Benchmark for K3NaP2O6F2 (P-3m1)

Lattice constant c. Calculations give 7.352 Å with r2SCAN and 7.425 Å with HSE06. In the lab it is 7.374 Å (diffraction).

Volume. Calculations give 14.93 Å³/atom with r2SCAN, 14.57 Å³/atom with r2SCAN+rVV10 and 15.39 Å³/atom with HSE06. Experiment gives 15.14 Å³/atom (diffraction).

Lattice constant a. Calculations give 5.731 Å with r2SCAN and 5.789 Å with HSE06. Measurements give 5.761 Å (diffraction).